DFT results

| formula | space group | case | method | work function [eV] | experimental value |
|---|---|---|---|---|---|
| GdCo | R-3m | (0001) surface | r²SCAN | 3.32 | - |
| ScMo2Re2C4 | P-3m1 | (01-11) surface | r²SCAN | 4.22 | - |
| trigonal Cr2N | P-31m | (11-21) slab | r²SCAN | 4.53 | Cr2N (P-31m): work function 3.45 eV (film, 298 K, ion-plasma coating on steel, glow-discharge cleaned, contact potential difference) |
| cubic NbWMn2 | Fm-3m | (211) slab, nonmagnetic calculation | r²SCAN | 4.08 | - |
| rhombohedral Co7BeSi3 | R3m | (11-20) slab | PBEsol | 5.08 | - |
| orthorhombic Pd2CoSi | Pnma | (011) slab | r²SCAN | 4.85 | - |
| monoclinic V8GaC4 | C2/m | (001) slab | r²SCAN | 4.12 | - |
| tetragonal RuCuZn2 | I4/mmm | (100) slab | r²SCAN | 4.48 | - |
| ScAsS | Cmcm | (010) surface | r²SCAN | 4.18 | - |
| hexagonal Ca5P3 | P6_3/mcm | (10-12) slab | r2SCAN+rVV10 | 2.92 | - |
| Th4AuBi2As | P4/mmm | (201) surface | r2SCAN+rVV10 | 3.46 | - |
| NiAs-type IrSn | - | (10-10) slab | r²SCAN | 4.50 | - |
| Sc3NiC4 | Immm | (001) surface, no spin | r²SCAN | 1.94 | - |
| tetragonal ThMnCoSn2 | P4/nmm | (103) slab | r²SCAN | 4.07 | - |
| rhombohedral Ca3Pm3TlGeN2 | R-3m | (10-14) slab | r2SCAN+rVV10 | 2.32 | - |
| tetragonal MnGe | P4/mmm | (110) slab | r²SCAN | 4.16 | - |
| cubic NiPd2Zn | Fm-3m | (211) slab | r²SCAN | 4.50 | - |
| hcp Fe | P6_3/mmc | (10-10) slab | r²SCAN | 5.12 | Fe (bcc, Im-3m): work function 4.7 eV (photoelectric) |
| VCo3Pd2 | Pmmm | (013) surface | r²SCAN | 4.65 | - |
| hexagonal Cu3P | P6_3cm | (11-20) slab | r2SCAN+rVV10 | 4.19 | Cu3P (P63cm): work function 5.2 eV (photoelectron yield spectroscopy) |
| Sb2As2Te3 | R-3m | (10-17) surface | r2SCAN+D4 | 4.43 | - |
| rhombohedral TaMn2Fe6 | R-3 | (01-12) slab | r²SCAN | 4.22 | - |
| trigonal YAl2Si2 | P-3m1 | (0001) slab | r²SCAN | 4.20 | - |
| rhombohedral Zr2Re3Zn | R-3m | (10-17) slab | r²SCAN | 3.83 | - |
| CoAuO2 | P63/mmc | (10-10) surface, no spin | r²SCAN | 4.89 | - |
| tetragonal BaNdV2O6 | P4/mmm | (201) slab | r²SCAN | 2.85 | - |
| orthorhombic CoTe2 | Pnnm | (110) surface | r2SCAN+D4 | 5.09 | - |
| Co8Ni3Pt5 | P4/mmm | (112) surface | r²SCAN | 4.74 | - |
| TiW | Fd-3m | (110) surface | r2SCAN+rVV10 | 4.64 | - |
| orthorhombic FeTe2 | Pnma | (301) slab, nonmagnetic calculation | r2SCAN+rVV10 | 5.08 | - |
| HfZn | Pm-3m | (211) surface | r²SCAN | 3.89 | - |
| monoclinic ThC | C2/m | (100) slab | r²SCAN | 2.91 | - |